Simulation summary

Zn7MgO8 (Cm) ((100) plane strained biaxially by -1.6%) was studied in r2SCAN, where its lattice parameter along the a axis equals 10.44 Å, its cell parameter along the b axis equals 6.385 Å, its lattice parameter c equals 7.806 Å, its crystal density equals 5.403 g/cm^3, its ⟨dNN⟩ equals 1.962 Å and its shortest O–neighbor distance in the first coordination shell equals 1.948 Å.

K4AuCuAsP (Cm) (at 1 GPa) was studied in HSE06, where its lattice parameter along the a axis equals 7.525 Å, its cell parameter along the b axis equals 9.828 Å, its lattice parameter c equals 5.881 Å, its crystal density equals 3.993 g/cm^3, its ⟨dNN⟩ equals 2.819 Å and its shortest K–neighbor distance in the first coordination shell equals 3.322 Å.

cotunnite-type CaF2 was studied in r2SCAN, where its lattice parameter along the a axis equals 5.937 Å, its cell parameter along the b axis equals 3.564 Å, its lattice parameter c equals 6.996 Å, its crystal density equals 3.503 g/cm^3 and its ⟨dNN⟩ equals 2.318 Å. In experiments on it, a = 6.018, b = 3.614, c = 7.023 Å (single crystal, single-crystal X-ray diffraction, on the paper's own axes). In experiments on CaF2 (fluorite, Fm-3m), the density is 3.2 g/cm³.

Within r2SCAN, WTa6 (C2/m) ((010) plane strained biaxially by +3%) is found to have a lattice parameter along the a axis of 10.73 Å, a cell parameter along the b axis of 3.159 Å, a lattice parameter c of 7.605 Å, a crystal density of 16.53 g/cm^3, a ⟨dNN⟩ of 2.820 Å and a shortest W–neighbor distance in the first coordination shell of 2.795 Å.

ZrSnO3 (Amm2) ((010) plane strained biaxially by +0.5%) was studied in HSE06, where its lattice parameter along the a axis equals 4.085 Å, its cell parameter along the b axis equals 5.876 Å, its lattice parameter c equals 6.065 Å, its crystal density equals 5.884 g/cm^3, its ⟨dNN⟩ equals 2.045 Å and its shortest O–neighbor distance in the first coordination shell equals 2.001 Å.

A 2D form of MgCl2 was studied in HSE06, where its lattice parameter along the a axis equals 3.640 Å, its ⟨dNN⟩ equals 2.504 Å, its thickness t measured between outermost atomic centres equals 2.722 Å, its shortest Cl–neighbor distance in the first coordination shell equals 2.504 Å and its maximum first-shell Cl–neighbour separation r_max equals 2.504 Å.

Within PBEsol, AlCrRh4Ga2 (P4/mmm) is found to have a lattice parameter along the a axis of 4.220 Å, a lattice parameter c of 5.974 Å, a crystal density of 9.832 g/cm^3, a ⟨dNN⟩ of 2.580 Å, a shortest Al–neighbor distance in the first coordination shell of 2.574 Å and a maximum first-shell Al–neighbour separation r_max of 2.574 Å.

Within r2SCAN, Al2Ru (I4/mmm) (+1% [110] uniaxial strain) is found to have a lattice parameter along the a axis of 3.136 Å, a lattice parameter c of 8.409 Å, a crystal density of 6.227 g/cm^3, a ⟨dNN⟩ of 2.581 Å, a shortest Ru–neighbor distance in the first coordination shell of 2.581 Å and a maximum first-shell Ru–neighbour separation r_max of 3.136 Å. In the lab, unstrained Al2Ru (Fddd) shows a density of 6.206 g/cm³ (X-ray).

CS2 (Pbcn) was studied in HSE06+D3, where its lattice parameter along the a axis equals 6.096 Å, its cell parameter along the b axis equals 8.017 Å, its lattice parameter c equals 7.448 Å, its crystal density equals 1.389 g/cm^3 and its ⟨dNN⟩ equals 1.542 Å. As measured, CS2 (phase not stated) has a density of 1.5539 g/cm³ (157.5 K).

Within r2SCAN, SnSi4C5 (P3m1) is found to have a lattice parameter along the a axis of 3.176 Å, a lattice parameter c of 13.08 Å, a crystal density of 4.233 g/cm^3 and a ⟨dNN⟩ of 1.901 Å.

Within HSE06, CdHgZn2Te4 (Pm) (-1.2% biaxial strain in the (001) plane) is found to have a lattice parameter along the a axis of 7.305 Å, a cell parameter along the b axis of 4.425 Å, a lattice parameter c of 7.835 Å, a crystal density of 6.256 g/cm^3, a ⟨dNN⟩ of 2.695 Å and a shortest Te–neighbor distance in the first coordination shell of 2.647 Å.

Within r2SCAN, Al3RhPt2 (P4/mmm) (remark: doubtful) is found to have a lattice parameter along the a axis of 2.936 Å and a lattice parameter c of 9.757 Å.

HgSn2Pb3Te6 (C2/m) was studied in r2SCAN, where its lattice parameter along the a axis equals 19.91 Å, its cell parameter along the b axis equals 4.525 Å, its lattice parameter c equals 8.999 Å, its crystal density equals 7.678 g/cm^3, its ⟨dNN⟩ equals 3.158 Å and its conventional-cell β equals 103.1 °.

Within PBEsol, MnAl (Pm-3m) (-1.5% uniaxial strain along [111]) is found to have a lattice parameter along the a axis of 2.907 Å, a crystal density of 5.539 g/cm^3, a ⟨dNN⟩ of 2.486 Å, a shortest Al–neighbor distance in the first coordination shell of 2.486 Å, a maximum first-shell Al–neighbour separation r_max of 2.528 Å and an average transverse strain of 0.351 %. In experiments on unstrained MnAl (CsCl type, Pm-3m), a = 2.98 Å. In experiments on unstrained MnAl (τ (L1_0), P4/mmm), the density is 5.2 g/cm³.

Y5PAs4 (Immm) was studied in r2SCAN, where its lattice parameter along the a axis equals 4.097 Å, its cell parameter along the b axis equals 5.797 Å, its lattice parameter c equals 20.49 Å, its crystal density equals 5.289 g/cm^3, its ⟨dNN⟩ equals 2.886 Å and its shortest P–neighbor distance in the first coordination shell equals 2.860 Å.

α-WC ((11-20) plane strained biaxially by +1.5%) was studied in r2SCAN, where its lattice parameter along the a axis equals 2.939 Å, its lattice parameter c equals 2.879 Å, its crystal density equals 15.27 g/cm^3, its ⟨dNN⟩ equals 2.213 Å, its shortest W–neighbor distance in the first coordination shell equals 2.213 Å and its maximum first-shell W–neighbour separation r_max equals 2.229 Å. In experiments on unstrained WC (P-6m2), the density is 15.6 g/cm³ (ceramic, hot-pressed). In experiments on unstrained WC (hexagonal WC, P-6m2), a = 2.906, c = 2.837 Å (ceramic, X-ray diffraction).

ZrIn3Y3Te8 (R-3m) was studied in r2SCAN, where its lattice parameter along the a axis equals 8.665 Å, its lattice parameter c equals 24.18 Å, its crystal density equals 5.461 g/cm^3 and its ⟨dNN⟩ equals 3.078 Å.

Within r2SCAN, Ti3HfSe8 (C2/m) is found to have a lattice parameter along the a axis of 11.59 Å, a cell parameter along the b axis of 7.267 Å, a lattice parameter c of 6.473 Å, a crystal density of 5.811 g/cm^3, a ⟨dNN⟩ of 2.523 Å and a conventional-cell β of 90.11 °.

Within HSE06, kesterite ZnAg2SiS4 is found to have a lattice parameter along the a axis of 5.714 Å, a lattice parameter c of 10.30 Å, a crystal density of 4.319 g/cm^3, a ⟨dNN⟩ of 2.270 Å, a shortest Zn–neighbor distance in the first coordination shell of 2.352 Å and a maximum first-shell Zn–neighbour separation r_max of 2.352 Å. Measurements on ZnAg2SiS4 (monoclinic, Pc) find a density of 4.366 g/cm³ (calculated from X-ray cell).

Within PBEsol, Fe3VZr2 (R-3m) (ferromagnetic alignment) is found to have a lattice parameter along the a axis of 5.052 Å, a lattice parameter c of 11.38 Å, a crystal density of 7.939 g/cm^3 and a ⟨dNN⟩ of 2.519 Å.

Within PBEsol, Ti2FeIr2PdZnGa (I212121) (+1.2% uniaxial strain along [100]) is found to have a lattice parameter along the a axis of 5.828 Å, a cell parameter along the b axis of 5.889 Å, a lattice parameter c of 12.73 Å, a crystal density of 11.82 g/cm^3, a ⟨dNN⟩ of 2.580 Å and a shortest Zn–neighbor distance in the first coordination shell of 2.590 Å.

BiLi2RbCl6 (R-3) was studied in PBEsol, where its lattice parameter along the a axis equals 6.562 Å, its lattice parameter c equals 23.50 Å, its crystal density equals 2.961 g/cm^3 and its ⟨dNN⟩ equals 2.627 Å.

InHf3N2 (P6_3/mmc) (P = 16 GPa) was studied in r2SCAN, where its lattice parameter along the a axis equals 3.120 Å, its crystal density equals 13.57 g/cm^3, its ⟨dNN⟩ equals 2.336 Å and its first-shell ⟨d⟩ at the Hf site equals 2.211 Å.

Cu5MnSb (P4/mmm) was studied in PBEsol, where its lattice parameter along the a axis equals 3.561 Å, its lattice parameter c equals 7.821 Å, its crystal density equals 8.279 g/cm^3 and its ⟨dNN⟩ equals 2.546 Å.